formula & theory & remark & highest-frequency Γ mode without LO–TO splitting [cm^-1] & lab value \\
\hline
wurtzite GaSb & PBE & without LO-TO splitting & 213 & GaSb (F-43m): highest zone-centre phonon 226 cm⁻¹ (by Raman scattering, on a bulk sample) \\